Computed values

crystal & symmetry & case & functional & result & expt. \\
\hline
Al$_{2}$GaAsSb$_{2}$ & Cm & - & GGA-PBEsol & bulk modulus 58 GPa & - \\
intermetallic Cu$_{2}$RhAg & P3m1 & - & GGA-PBEsol & phonon-limited resistivity at 300 K 10.3 μΩ cm & - \\
CaC2-type barium dioxide & - & (001) biaxial strain, ε = -2.4% & SevenNet-0 (machine-learned potential) & energy relative to the unstrained cell 11.11 meV/atom; mean in-plane stress, positive in tension -4.521 GPa & - \\
beta-trilithium antimonide & - & +1.6% uniaxial strain parallel to [110] & PBEsol+D3 & volume 16.7 Å³/atom & unstrained Li3Sb (Fm-3m): volume = 17.75 Å³/atom (diffraction) \\